When 2H-copper aluminum oxide in P6<sub>3</sub>/mmc is calculated with the RPA on the volume (on r2SCAN's orbitals), the volume in the random-phase approximation is 10.11 Å³/atom. As measured, it has a volume of 9.99 Å³/atom (diffraction). When Th<sub>4</sub>P<sub>3</sub>S in R-3m is calculated with the RPA on the volume (on r2SCAN's orbitals), the volume in the random-phase approximation is 24.25 Å³/atom.